Simulation summary

crystal, space group, system, theory, "calculated direct gap Eg,dir [eV]", experiment
ZrTeHBr, "R3m, #160", -, HSE06+D3(BJ), 2.395, -
In2AlPSb2, "Cm, #8", P = 1 GPa, HSE06, 1.035, -
YAl2B2N5, "Imm2, #44", -, HSE06, 2.369, -
HgGa2Se2, R-3m, -, MN15, 3.439, -
CdIn2S4, I-42m, +4.5% shear strain between [001] and [100], HSE06, 2.308, "unstrained CdIn2S4 (spinel, Fd-3m): smallest direct gap 2.62 eV (300 K, allowed transition, optical)"
ordered Mg0.75Zn0.25O, "R-3m, #166", -, HSE12, 5.756, -
BaGa2O4, I41/a, -, r2SCAN, 2.285, -
ordered Mg0.5Hg0.25Zn0.25Te, "Pmm2, #25", "+1.6% biaxial strain parallel to (100), zero out-of-plane strain", r²SCAN+D3(BJ), 1.307, -
In2AlSb3, "Imm2, #44", -, PBEsol, 0.206, -
MgZnO2, Cmmm, -0.75% biaxial strain in the (001) plane, HSE06, 3.764, "MgZnO2 (alloy, P63mc): band gap 4.5 eV (film)"
InGa3P3Sb, P3m1, -, HSE06, 0.362, -
In2BiSbS6, "Pmn21, #31", -, PBEsol+D3(BJ), 1.569, -